Calculated properties

r2SCAN meta-GGA gives cubic cesium hexafluorozirconate (Cs2ZrF6) in No. 225 a bulk modulus of 15 GPa.
r²SCAN+rVV10 gives orthorhombic germylrubidium (RbGeH3) in No. 62 a net moment of 0.00 μB/atom.
r²SCAN+U gives rhombohedral FeSc3O6 in No. 155 a net moment of 0.00 μB/atom.
r²SCAN+rVV10 gives rhombohedral NbBS in No. 160 a density of 5.38 g/cm³, an energy above competing phases of -43 meV/atom, a cohesive energy of 6.46 eV/atom and a states at Fermi level of 0.10 per eV per atom.
r2SCAN meta-GGA gives tetragonal BaHg2CoO5 in No. 140 a volume of 14.3 Å³/atom.
r2SCAN meta-GGA gives rhombohedral TlCd(NO2)3 in No. 146 a density of 4.93 g/cm³, an energy above competing phases of 106 meV/atom and a cohesive energy of 3.63 eV/atom.
rev-vdW-DF2 gives vacancy-ordered double perovskite cesium zirconium bromide a net moment of 0.00 μB/atom.
r²SCAN+rVV10 predicts that monoclinic NaNbV2O8 in No. 11 has an energy of formation of -2.63 eV/atom.
Experiment gives Al2Se3 (Cc) a band gap of 3.1 eV and a density of 3.91 g/cm³ (monoclinic). HSEsol predicts that Al2Se3 in Cc has a calculated least direct gap of 2.92 eV, a density of 3.94 g/cm³ and an energy above competing phases of 29 meV/atom.
DFT (PBE) predicts that TbPtSi in P63/mmc (remark: 4f levels left out) has a calculated band gap of 0.00 eV.
HSE06 hybrid DFT predicts that triclinic lithium chlorate (LiClO3) in No. 1 has a calculated least direct gap of 5.19 eV.
r2SCAN meta-GGA predicts that tetragonal Ag4Cu4O7 in No. 119 has a largest atomic moment of 0.59 μB, a magnetisation of 0.12 T, a size of the spin polarisation at Fermi level of 14 % and a lead of parallel spins over the best other order of 9 meV per magnetic atom.
optB86b-vdW gives monoclinic PNH3I3 in No. 8 an energy of formation of -0.20 eV/atom.
HSE06 hybrid DFT predicts that rhombohedral yttrium oxychloride (YOCl) in No. 166 has a calculated least direct gap of 6.28 eV.
HSE06 hybrid DFT predicts that rhombohedral CaAl2O(BO3)2 in No. 167 has a net moment of 0.00 μB/atom.
r2SCAN meta-GGA gives orthorhombic LuOs2B2 in No. 70 a shear modulus of 35 GPa and a Young's modulus of 99 GPa.
HSE06 hybrid DFT predicts that RbKAu2Te2 in Pmma has a calculated band gap of 1.39 eV.
Measurements on Ba2NiF6 (I4/mmm) find an ordered moment of 1.9 μB (tetragonal, for Ni, 4.2 K). r²SCAN+U predicts that Ba2NiF6 in I4/mmm has a largest atomic moment of 1.72 μB, a magnetisation of 0.00 T and a lead of parallel spins over the best other order of -49 meV per magnetic atom.
r2SCAN meta-GGA gives cubic Mg3ZrAu4 in No. 229 a density of 10.78 g/cm³, an energy above competing phases of 82 meV/atom, a cohesive energy of 3.61 eV/atom and a states at Fermi level of 0.56 per eV per atom.
HSE06 hybrid DFT predicts that K3AuHg2Pb2 in C2/m has a calculated band gap of 0.14 eV.
r2SCAN meta-GGA predicts that ZrCrP in I4/mmm has an energy of formation of -0.98 eV/atom.
r2SCAN meta-GGA gives CeV2O7 in Cmc21 a density of 4.89 g/cm³, an energy above competing phases of 89 meV/atom and a cohesive energy of 6.09 eV/atom.
r2SCAN meta-GGA gives orthorhombic nickel tetrafluoride (NiF4) in No. 64 (no spin) an energy of formation of -1.51 eV/atom.
r²SCAN+U gives monoclinic bismuth chromite (BiCrO3) in No. 5 an energy of formation of -1.62 eV/atom.
Experiment gives Sr2NiReO6 (I4/m) a volume of 12.17 Å³/atom (diffraction). r2SCAN meta-GGA predicts that tetragonal Sr2NiReO6 in No. 87 has a volume of 12.1 Å³/atom.
HSEsol gives Rb2Pt3Se4 in C2/m a calculated band gap of 0.57 eV.
r²SCAN+U fit to orders gives CoVO3 in Cmcm (transition: Curie) a magnon bandwidth by the fit to orders of 95 meV and a spin-wave stiffness by the fit to orders of 34 meV Å².
r²SCAN+rVV10 predicts that TlEuCl3 in R-3c has a net moment of 1.40 μB/atom.
r2SCAN meta-GGA gives cubic Li6BeMoO6F2 in No. 225 a volume of 7.6 Å³/atom.
the RPA on the volume (on PBEsol's orbitals) predicts that double perovskite NaBa2IO6 has a volume by the RPA of 14.48 Å³ per atom.
r²SCAN+U predicts that orthorhombic Li3MnFe2F12 in No. 18 (remark: the magnetic order is undecided) has a largest atomic moment of 4.05 μB, a magnetisation of 0.24 T and a lead of parallel spins over the best other order of -38 meV per magnetic atom.
DFT (PBE) predicts that triclinic Be7Se2Br10 in No. 1 has a density of 3.31 g/cm³, an energy above competing phases of 35 meV/atom and a cohesive energy of 3.33 eV/atom.